Within DFT-PBE, beta-SbO2 (C2/c) is found to have a computed E_g^dir of 1.962 eV. In the lab, SbO2 (Pna21) shows a band gap of 3.26 eV (powder, UV-vis absorption at room temperature). Ge2SiN4 (Cc) was studied in HSE06@PBE, where its computed E_g^dir equals 3.925 eV. Within DFT (LDA), zinc-blende gallium nitride (F-43m) is found to have a computed E_g^dir of 2.078 eV. When it is measured, the band gap is 3.3 eV (zincblende, 0 K). Within PBEsol+D3(BJ), InGaSe2 (P3m1) (-3% uniaxial strain along [11-20]) is found to have a computed E_g^dir of 0.525 eV.